Task: estimate the Stillinger-Weber (force field) result for Zn$_2$Cd$_3$S$_3$Se$_2$ (R3m, no. 160).
Answer: bulk modulus K 67 GPa

Task: estimate the SevenNet-0+D3(BJ) (machine-learned potential) result for Hf$_\text{Sn}^{0}$ (site 2 of 2) in SnHfO$_4$ (Cm, no. 8) (36-atom supercell, elemental reference states).
Answer: formation energy -5.72 eV

Q: What does LDA give for K replacing Rb in Mo3RbTe3 (#176) (site fraction 1/4)?
A: The substitution energy is 0.06 eV.

Q: What does r2SCAN+rVV10 give for NiSi (Pmmn)?
A: The average volume per atom is 11.3 Å3/atom.
Experimentally, NiSi (Pnma) has a volume of 12.15 Å³/atom (diffraction).